DFT results

According to PET-OMat-S+D3(BJ) (machine-learned potential), rhombohedral Sb$_{2}$Se$_{3}$ (R$\bar{3}$m) has a volume of 26.5 Å³/atom. Measurements on Sb2Se3 (Pnma) find a volume of 26.92 Å³/atom (diffraction).

According to DFT-PBE, Al$_{2}$GaSbAs$_{2}$ (I$\bar{4}$m2) (pressure: 6 GPa) has a volume of 23.7 Å³/atom.

At the DFT-PBE level, GeBi2Te4 (R-3m) shows a volume of 32.1 Å³/atom. Experiment gives it a volume of 29.61 Å³/atom (diffraction).

According to DFT-PBEsol, MoRuN2 (P63/mmc) has a volume of 9.7 Å³/atom.

According to EAM (force field), Co3Ni2Cu3Al8 (Pmm2) (at 5 GPa) has a volume of 12.8 Å³/atom.

At the rVV10 level, ZrTe2 (Pa-3) shows a volume of 31.1 Å³/atom.

According to PET-OMAD-S (machine-learned potential), LiCs$_{2}$SbI$_{6}$ (Fm$\bar{3}$m) (pressure: 6 GPa) has a volume of 32.9 Å³/atom.

At the optB88-vdW level, Ruddlesden-Popper ZrSr$_{2}$O$_{4}$ shows a volume of 15.8 Å³/atom.

According to MACE-MPA-0+D3(BJ) (machine-learned potential), ordered Sc$_{0.8}$In$_{0.2}$N (Immm) ((001) in-plane biaxial strain of +1.5%) has a volume of 11.7 Å³/atom.

At the PET-OMAD-S+D3(BJ) (machine-learned potential) level, MoSeTe (P-3m1) (-2.4% biaxial strain in the (0001) plane) shows a volume of 20.1 Å³/atom.

According to DFT-PBE, Zr$_{2}$HfO$_{6}$ (C2) (remark: doubtful) has a volume of 25.4 Å³/atom.

According to PET-OMat-S (machine-learned potential), Lu2Si2O7 (C2/m) has a volume of 12.7 Å³/atom. Experimentally, Lu2Si2O7 (C2/m) has a volume of 12.51 Å³/atom (293 K, diffraction).

At the PBE+U level, FeRbPO$_{4}$ (P2$_{1}$) shows a volume of 16.3 Å³/atom.

At the optB88-vdW level, Ru2PtNi (P3m1) shows a volume of 13.8 Å³/atom.

According to DFT-PBEsol, AlBN2 (Pmn21) has a volume of 8.0 Å³/atom.

At the MACE-MPA-0 (machine-learned potential) level, NiAlW$_{2}$ (Pmm2) (pressure: 8 GPa) shows a volume of 13.7 Å³/atom.

According to BKS (force field), SiO2 (P6222) (+0.5% uniaxial strain along [1-100]) has a volume of 13.8 Å³/atom. Measurements on unstrained SiO2 (P6222) find a volume of 13.23 Å³/atom (diffraction).

According to PET-MAD-S 1.6 (machine-learned potential), Ta (Im$\bar{3}$m) has a volume of 18.1 Å³/atom. As measured, Ta (Im-3m) has a volume of 18.06 Å³/atom (diffraction).

According to DFT-PBEsol, ordered Mg$_{0.125}$Zn$_{0.875}$S$_{0.75}$Se$_{0.25}$ (P3m1) ((0001) in-plane biaxial strain of +3%) has a volume of 21.2 Å³/atom.

At the DFT-PBEsol level, ε-TaN (P$\bar{6}$2m) ((0001) in-plane biaxial strain of +1.5%) shows a volume of 11.5 Å³/atom. Measurements on unstrained TaN (P-62m) find a volume of 11.34 Å³/atom (diffraction).

According to DFT-PBEsol, V$_{5}$Ge$_{3}$ (I4/mcm) has a volume of 13.4 Å³/atom. Measurements on V5Ge3 (P63/mcm) find a volume of 14.23 Å³/atom (diffraction).

According to DFT-PBE, ZrSi2 (Cmcm) has a volume of 16.8 Å³/atom. When it is measured, the volume is 16.79 Å³/atom (diffraction).

According to DFT-PBEsol, MnS (Cmc21) has a volume of 19.4 Å³/atom. As measured, MnS (F-43m) has a volume of 21.95 Å³/atom (diffraction).

According to PET-OMAD-S (machine-learned potential), In$_{3}$P$_{2}$Sb (P3m1) has a volume of 28.2 Å³/atom.

At the DFT-PBEsol level, ordered Mg$_{0.25}$Cd$_{0.25}$Zn$_{0.5}$Te (Cm) ((001) in-plane biaxial strain of +0.75%) shows a volume of 30.8 Å³/atom.

According to revPBE, Ni$_{2}$CoSi$_{6}$ (P$\bar{3}$m1) has a volume of 13.4 Å³/atom.

At the DFT-PBE level, FeNi (R$\bar{3}$m) shows a volume of 11.3 Å³/atom. As measured, FeNi (P4/mmm) has a volume of 11.49 Å³/atom (diffraction).

According to PET-MAD-S 1.6 (machine-learned potential), Al$_{2}$Ga (Immm) has a volume of 16.2 Å³/atom.

According to DFT-PBEsol, Hg$_{3}$CuS$_{4}$ (Pmm2) ((010) in-plane biaxial strain of +2%) has a volume of 23.3 Å³/atom.

At the GFN1-xTB (tight binding) level, SnSi7C8 (P3m1) shows a volume of 11.5 Å³/atom.

According to MACE-MPA-0 (machine-learned potential), HfAl$_{2}$PbO$_{6}$ (P4/mmm) has a volume of 10.5 Å³/atom.

According to MACE-MPA-0+D3(BJ) (machine-learned potential), vacancy-ordered double perovskite Cs$_{2}$TeI$_{6}$ (+2% strain applied along the [111] axis) has a volume of 45.8 Å³/atom.